First-principles data

When BaAt<sub>2</sub> (space group P-3m1, no. 164) is calculated with DD-r2SCANH, the theoretical E<sub>gap</sub> is 4.9 eV.
When CdLaCsS<sub>3</sub> (space group Cmcm, no. 63) is calculated with DFT (PBEsol), the theoretical E<sub>gap</sub> is 2.6 eV.
When Au<sub>5</sub>Ti (space group Cmmm, no. 65) is calculated with BLYP, the density of states N(E) averaged over approximately E<sub>F</sub> ± 0.4 eV is 0.748 states/eV per atom, the spin polarization ratio near the Fermi energy is 26.05 % and the highest spin magnetic moment among all atomic sites is 0.721 μ_B.
We ran MS2 on copper indium selenide (CuInSe<sub>2</sub>) (space group P-4m2, no. 115) and found that its V/N is 24 Å³ per atom. Experimentally, CuInSe2 (I-42d) has a volume of 24.30 Å³/atom (293 K, diffraction).
We ran HSE06 hybrid DFT on YLuBi2O8 (space group P-1) (2 + 2 superlattice) (remark: doubtful: the cell may not be fully relaxed) and found that its average nearest-neighbor distance ⟨d<sub>NN</sub>⟩ is 2.062 Å, its average distance d<sub>avg</sub> from Lu to the 8 nearest atoms is 2.343 Å and its average distance d<sub>avg</sub> from Y to the 8 nearest atoms is 2.369 Å.
When PdTi<sub>3</sub> (space group Pm-3n, no. 223) is calculated with EAM (force field), the V/N is 18 Å³ per atom.
We ran r2SCAN meta-GGA on ordered SnMo<sub>0.5</sub>W<sub>0.5</sub>O<sub>4</sub> (space group Pmm2, no. 25) (2 + 2 superlattice) and found that its n(193 nm) is 1.885 and its extinction coefficient k at 193 nm is 0.876.
We ran DFT (PBEsol) on Cr2HfZrTa2C6 (space group Pmm2) (1 + 1 superlattice) and found that its crystallographic density D<sub>x</sub> is 10.39 g/cc, its average nearest-neighbor distance ⟨d<sub>NN</sub>⟩ is 2.166 Å, its lattice constant a is 3.136 Å, its b is 4.462 Å, its lattice parameter c is 9.229 Å and its average distance d<sub>avg</sub> from Zr to the 6 nearest atoms is 2.253 Å.
When CdPdPtSc (space group I-4m2, no. 119) is calculated with r2SCAN meta-GGA, the density of states N(E) averaged over approximately E<sub>F</sub> ± 0.4 eV is 0.465 states/eV per atom.
We ran DFT (PBEsol) on CeSeCl (space group P4/nmm) and found that its highest spin magnetic moment among all atomic sites is 0.875 μ_B.
When Co<sub>3</sub>PtZr<sub>2</sub>Si<sub>2</sub>Ge<sub>2</sub> (space group Pm, no. 6) (2 + 2 superlattice) is calculated with HSE06 hybrid DFT, the V/N is 14 Å³ per atom.
We ran DFT (PBEsol) on Ni<sub>2</sub>TiGe<sub>2</sub> (space group I4/mmm, no. 139) and found that its heat of formation is -0.4 eV atom⁻¹.
When ordered Zr<sub>0.5</sub>Ti<sub>0.5</sub>S (space group Pmma, no. 51) (1 + 1 superlattice) is calculated with DFT (PBEsol), the heat of formation is -1.6 eV atom⁻¹.
When cubic CaSiO3 perovskite (space group Pm-3m) is calculated with AM05, the theoretical E<sub>gap</sub> is 3.6 eV.
When ordered Hf<sub>0.5</sub>Zr<sub>0.5</sub>B<sub>2</sub> (space group P6/mmm, no. 191) (2 + 2 superlattice) is calculated with r2SCAN meta-GGA, the density of states N(E) averaged over approximately E<sub>F</sub> ± 0.4 eV is 0.091 states/eV per atom, the Voigt–Reuss–Hill shear modulus is 245.8 GPa, the polycrystalline Young's modulus (Hill) is 555.1 GPa, the elastic tensor component C<sub>11</sub> is 600.3 GPa, the elastic tensor component C<sub>12</sub> is 58.33 GPa and the elastic tensor component C<sub>13</sub> is 121.8 GPa. Experimentally, Hf0.5Zr0.5B2 (alloy, P6/mmm) has a Young's modulus of 528.2 GPa (98% dense, micro-indentation).
We ran r2SCAN meta-GGA on Fe<sub>2</sub>YLaC<sub>4</sub> (space group P1, no. 1) (1 + 1 superlattice) (remark: doubtful) and found that its V/N is 13 Å³ per atom.